YCBr (C2/m): calculated and measured properties

Band gap
- calculated, DFT-HSE06: 0.00 eV
- calculated, r2SCAN+rVV10: 0.00 eV
- calculated, vdW-DF-cx: 0.00 eV
- calculated, DFT-r2SCAN: 0.00 eV
- calculated, optB86b-vdW: 0.00 eV
- calculated, DFT-PBEsol: 0.00 eV
- calculated, PBE+D3(BJ): 0.00 eV
- calculated, rev-vdW-DF2: 0.00 eV
- calculated, DFT-PBE: 0.00 eV
- calculated, r2SCAN+D4: 0.00 eV
- calculated, DFT (LDA): 0.00 eV
- lab: 0 eV (a metal, no gap)

Superconducting temperature
- calculated, isotropic Eliashberg theory in r2SCAN: 6.1 K
- lab: 5 K
- lab: 5.04 K